Calculated properties

| compound | symmetry | system | functional | result | experiment |
|---|---|---|---|---|---|
| hexagonal ZnSe | - | - | r²SCAN | r2SCAN electronic dielectric constant 6.29 | ZnSe (F-43m): electronic permittivity = 6.1 (300 K) |
| Zn3BeTe4 | P-43m | N on Te's site | HSE06's form, relaxed | defect donor level below the conduction band minimum (hybrid functional, relaxed) 3.05 eV; hybrid-functional acceptor charge transition level above the valence band edge at the hybrid-relaxed geometry 0.09 eV; hybrid-functional deepest level of the relaxed defect, measured from the nearer band edge 0.09 eV | - |
| rhombohedral La2NiMnO6 | R-3 | - | UppASD | Curie temperature from spin Monte Carlo simulations 619 K | La2NiMnO6 (P21/c): Curie temperature = 288 K (roughly, by SQUID magnetometry, on a single crystal) |
| white tin (Sn) | - | mu star: 0.09 | isotropic Eliashberg theory in r2SCAN | Tc obtained from the isotropic Eliashberg equations with the r²SCAN functional 4.9 K; superconducting gap in r2SCAN 0.800 meV | superconducting temperature = 3.72 K (zero field) |
| AlN | F-43m | - | an estimate of the branch point | charge neutrality level above the VBM 2.80 eV | - |
| ordered Mg₀.₇₅Zn₀.₂₅O | #139 | - | r²SCAN | E_f -2.62 eV/atom | - |
| wurtzite ZnS | - | - | r²SCAN | energy of the magnesium compound's zinc blende above its rock salt in r2SCAN 63 meV per formula unit; energy of the host's rock salt above its zinc blende in r2SCAN 622 meV per formula unit | - |
| LiEuH3 | Pm-3m | - | r²SCAN | E_f -0.60 eV/atom | - |
| KNa₂Bi | #225 | - | HSE06, on the structure from r2SCAN+rVV10 | electronic contribution to the relative permittivity at the HSE06 level 9.30 | - |
| ordered GaAs₀.₇₅P₀.₂₅ | #215 | - | r²SCAN | m*_DOS,e 0.07 mₑ; density of states effective mass of holes mdh 1.26 mₑ; static dielectric constant ε0 12.9 | - |
| perovskite NaMoO₃ | - | - | r²SCAN | average volume per atom 11.6 Å^3/atom | - |
| Pb | #225 | - | DFT-LDA | screened Coulomb parameter N(EF)⟨W⟩_FS 0.21; effective Coulomb repulsion μ* at a phonon energy scale of 25 meV 0.09; μs (repulsion due to spin fluctuations) 0.05 | - |
| ordered Ga₀.₅Al₀.₅N | #156 | density: 18, kelvin: 300, masses: electron 0.25 hole 2.75 | the equilibrium of donors and electrons | distance of the Fermi level below the conduction band edge (Ec − EF) at 300 K 0.20 eV; degree of dopant compensation by native defects 0.0 % | - |
| ZnO | - | - | HSE | electronic band gap at the HSE06 level 2.53 eV | band gap = 3.2 eV (300 K) |
| cubic SrMoO3 | Pm-3m | - | GGA-PBEsol | ratio of the intersite electron-transfer energy cost to the hopping-induced orbital broadening 0.62 | - |
| rhombohedral CsGeCl3 | R3m | kelvin: 350 | dynamics in feram | ferroelectric Curie temperature TC from feram molecular dynamics 539 K; polarization at 350 K (feram) 29.7 μC cm⁻² | - |